DFT results

GaCsPH (P3m1, #156) by hybrid DFT (HSE06) -> calculated energy band gap 2.33 eV
HfK2TeO6 (Fm-3m, #225), +2.4% strain along the [001] axis, no transverse cell relaxation by hybrid DFT (HSE06) -> calculated energy band gap 4.06 eV
HfOS (P4/nmm, #129) by DFT (LDA) -> calculated energy band gap 0.97 eV
HfYNO2 (I212121, #24) by DFT (PBEsol) -> calculated energy band gap 2.39 eV
AlGa2BAs4 (P-42m, #111) by SCAN+rVV10 -> calculated energy band gap 0.74 eV
HgI (I4/mmm) by M06-SX -> calculated energy band gap 2.92 eV; vs experimental value: band gap = 2.37 eV (at 300 K, by optical absorption, on a single crystal)
CuNiRu (I4mm, #107) by LDA (VWN) -> calculated energy band gap 0.00 eV
MgGa2Se4 (P-42m) by DFT (r2SCAN) -> calculated energy band gap 1.72 eV; vs experimental value: MgGa2Se4 (defect chalcopyrite-like, tetragonal, I-4): band gap = 2.96 eV (powder, 300 K, UV-Vis-NIR diffuse reflectance)
Rh2W5Ta (P-4m2, #115) by OFR2 -> calculated energy band gap 0.00 eV
ordered SnS0.5Se0.5 (I41/amd, #141), at 2 GPa by HSE03 -> calculated energy band gap 0.00 eV
L12 InNi3, uniaxial [001] strain of +2.4% by HSE12 -> calculated energy band gap 0.00 eV; vs experimental value: unstrained InNi3 (P63/mmc): band gap = 0 eV (a metal, no gap)
AgAlTe2 (I-42d), +1.6% uniaxial strain along [110], other dimensions held by r²SCAN+SOC -> calculated energy band gap 1.46 eV; vs experimental value: unstrained AgAlTe2 (I-42d): band gap = 2.35 eV
MoW2TaP4 (P3m1, #156) by HISS -> calculated energy band gap 0.00 eV
Al8CdCaO14 (C2, #5), uniaxial [010] strain of +1.5% by DFT (r2SCAN) -> calculated energy band gap 3.99 eV
In2SiGeO7 (P21, #4) by DFT (r2SCAN) -> calculated energy band gap 3.10 eV
ReNCl4 (I4), at 6 GPa by hybrid DFT (HSE06) -> calculated energy band gap 1.57 eV
MnFePt2Ni8 (C2/m) by r²SCAN+rVV10 -> calculated energy band gap 0.00 eV
NiPtMoV (Pmmm, #47) by HSEsol -> calculated energy band gap 0.00 eV
Sn4Sr3BaO12 (P4/mmm, #123) by DFT (r2SCAN) -> calculated energy band gap 1.99 eV
ordered Si0.5Sn0.5 (I212121, #24) by HSE03 -> calculated energy band gap 0.61 eV
TaSr2NO3 (Cmcm, #63), -1.2% (010) biaxial strain by HSE03 -> calculated energy band gap 1.76 eV
CaSr2SbBr2Cl (P4/mmm, #123) by rMGGAC (remark: doubtful: the run may have ended in a false, metastable or unconverged electronic or spin state) -> calculated energy band gap 2.28 eV
Rb2SnCl6 (P-3m1) by GW (G0W0@HSE06) -> calculated energy band gap 5.67 eV; vs experimental value: Rb2SnCl6 (Fm-3m): optical gap = 4.42 eV (powder, diffuse reflectance)
InGa2AlSb4 (P-42m), +2% biaxial strain in the (001) plane by hybrid DFT (HSE06) -> calculated energy band gap 0.47 eV